formula & space group & case & method & remark & result & measured \\
\hline
wurtzite zinc telluride & - & (10-10) plane strained biaxially by -2.4% & r²SCAN & without LO-TO splitting & ω_max(Γ) 191 cm-1 & unstrained ZnTe (zinc blende, F-43m): highest zone-centre phonon 177 cm⁻¹ (single crystal, 300 K, off-resonance Raman) \\
Sn2TiTe6 (tin titanium telluride) & P-3m1, trigonal & - & r2SCAN+rVV10+SOC & - & V/N 31 Å^3/atom & - \\
Cd2Zn3STe4 & R3m, rhombohedral & - & PET-MAD-S 1.6 (machine-learned potential) & - & elastic stiffness constant C44 16.48 GPa; isotropic Poisson ratio (VRH) 0.319; longitudinal acoustic velocity (polycrystalline average) 3.571 km/s; S-wave velocity of the polycrystalline material 1.841 km/s; Debye temperature from elastic constants 199.4 K & - \\
magnesium tin nitride & I-42d, tetragonal & - & HLE16 & - & relative permittivity ε_r (electronic contribution, averaged over directions) 5.098; zero-frequency electronic refractive index (directional average) 2.258 & - \\
Sr4HfGe3O12 & P-1, triclinic & - & MACE-MPA-0 (machine-learned potential) & - & minimum optical phonon frequency ω_min at the Γ point (imaginary modes negative) 15.65 cm-1 & - \\
Hf-Sc-Ru-Ga compound Hf5ScRu4Ga2 & I4/mmm, tetragonal & - & r2SCAN+D3(BJ) & - & ΔH_f -0.7 eV atom⁻¹ & - \\
InAl3PAs3 & Pmm2, orthorhombic & -3% [010] uniaxial strain & PET-MAD-S 1.6 (machine-learned potential) & - & energy relative to the unstrained structure 6.849 meV/atom; axial stress under uniaxial loading (tensile positive) -3.147 GPa & - \\
MgHg6Se6Te & R3m, rhombohedral & - & PET-OMat-S+D3(BJ) (machine-learned potential) & - & G_H 12.60 GPa; E_Hill 34.62 GPa; elastic stiffness constant C11 67.39 GPa; elastic stiffness constant C12 36.97 GPa; elastic stiffness constant C13 32.77 GPa; elastic stiffness constant C33 72.47 GPa & - \\
Sc4PSe3 & Pm-3m, cubic & (111) plane strained biaxially by +1% & PBEsol & doubtful & DOS near E_F (about ±0.2 eV) 0.474 states/eV per atom & - \\
TaPt5 & Cmmm & at 2 GPa & PBEsol & - & V/N 15 Å^3/atom & - \\
Y2Se2Te & P-3m1, trigonal & - & r²SCAN & - & minimum optical phonon frequency ω_min at the Γ point (imaginary modes negative) 73.16 cm-1 & - \\
BaMn2Sb2 (barium manganese antimonide) & I4/mmm, tetragonal & - & vdW-DF-C09 & not the ground state & magnetic moment 1.4 Bohr magnetons per atom & - \\
chalcostibite copper antimony disulfide & Pnma, orthorhombic & +2.4% [100] uniaxial strain & r2SCAN+D3(BJ) & - & energy relative to the unstrained structure 3.730 meV/atom; axial stress under uniaxial loading (tensile positive) 2.418 GPa & - \\
YVSe4 (yttrium vanadium selenide) & I4_1/a, tetragonal & - & SevenNet-l3i5 (machine-learned potential) & - & ΔH_f -0.9 eV atom⁻¹ & - \\
SrLuSb (strontium lutetium antimonide) & I4/mmm, tetragonal & - & PBEsol & - & bulk modulus K 45 GPa & - \\
Be2PN3 & Cmc21 & at 10 GPa & r2SCAN+D3(BJ) & - & static dielectric constant κ 8 & - \\
Pt-Ni compound Pt7Ni & Fm-3m, cubic & (001) plane strained biaxially by +1% & LDA & doubtful & magnetic moment 0.2 Bohr magnetons per atom & - \\
Ti2InC (titanium indium carbide) & R3m, rhombohedral & - & PBEsol & - & V/N 15 Å^3/atom & - \\
ScZrRhCu & F-43m & at 12 GPa & PBEsol & - & DOS near E_F (about ±0.2 eV) 0.702 states/eV per atom; average band velocity magnitude at E_F 4.155 10⁵ m/s & - \\
Ru4Zn2AlGe (ruthenium zinc aluminum germanide) & P4/mmm, tetragonal & - & r²SCAN & - & crystallographic density D_x 9.882 g/cm³; average nearest-neighbour interatomic distance 2.581 Å; lattice parameter a 4.226 Å; lattice parameter c 5.973 Å; ⟨d⟩ from the Al site to its 8 NNs 2.600 Å & - \\
Zr2S2SeTe & P3m1 & - & rev-vdW-DF2 & - & DOS near E_F (about ±0.2 eV) 0.226 states/eV per atom & - \\
LiLaNBr & R3m, rhombohedral & - & PBEsol & - & electron band mass 0.41 m₀ & - \\
WTiC2 (tungsten titanium carbide) & Amm2, orthorhombic & - & LDA & - & DOS near E_F (about ±0.2 eV) 0.512 states/eV per atom & - \\
Mo6Ge2P & P-62m, hexagonal & - & PET-OMat-S (machine-learned potential) & - & bulk modulus K 222 GPa & - \\
Zr3Si3N8 & R-3m, rhombohedral & - & MACE-MPA-0 (machine-learned potential) & - & V/N 11 Å^3/atom & - \\
Sc2HfCu & P4/mmm & +0.5% uniaxial strain along [001] & PBEsol & - & computed band gap E_g 0.0 eV & - \\
Mn-Ni compound MnNi5 & Cmmm, orthorhombic & - & LDA & - & DOS near E_F (about ±0.2 eV) 1.449 states/eV per atom; spin polarization near the Fermi level -11.42 %; maximum spin magnetic moment on a single atom 2.882 Bohr magnetons & - \\
Mg2ZnO3 (magnesium zinc oxide) & P3m1, trigonal & - & PET-OMat-S (machine-learned potential) & - & V/N 12 Å^3/atom & - \\
titanium dioxide(B) & C2/m, monoclinic & shear strain of +1.5% between the [001] and [010] directions & r²SCAN & - & static dielectric constant κ 30 & unstrained TiO2 (phase not stated): static permittivity 85 (at 10 GHz) \\
Li2TiF6 & P-31m & +3.38% shear strain between [0001] and [1-100] & r²SCAN & - & minimum optical phonon frequency ω_min at the Γ point (imaginary modes negative) 178.7 cm-1; relative permittivity ε_r (electronic contribution, averaged over directions) 2.461; zero-frequency electronic refractive index (directional average) 1.569 & - \\
Sr-Ca-Hg compound SrCa3Hg8 & Cm, monoclinic & - & PET-OMAD-S (machine-learned potential) & - & S-wave velocity of the polycrystalline material 1.308 km/s; Debye temperature from elastic constants 149.0 K & - \\
AgCu2SiS4 & I-42m, tetragonal & - & PET-MAD-S 1.6 (machine-learned potential) & - & G_H 22.94 GPa; E_Hill 62.38 GPa; elastic stiffness constant C11 94.78 GPa; elastic stiffness constant C12 68.26 GPa; elastic stiffness constant C13 64.24 GPa; elastic stiffness constant C33 86.21 GPa & - \\